BaDy2NiO5 (Immm): theory against experiment

### Volume
| source | value | notes |
|---|---|---|
| MACE-MPA-0 (machine-learned potential) | 13.99 Å³/atom | calculated |
| r²SCAN | 13.56 Å³/atom | calculated |
| r2SCAN+U | 13.65 Å³/atom | calculated |
| GGA-PBEsol | 13.21 Å³/atom | calculated |
| GGA-PBE | 13.86 Å³/atom | calculated |
| HSE06 | 13.57 Å³/atom | calculated |
| lab | 13.75 Å³/atom | diffraction |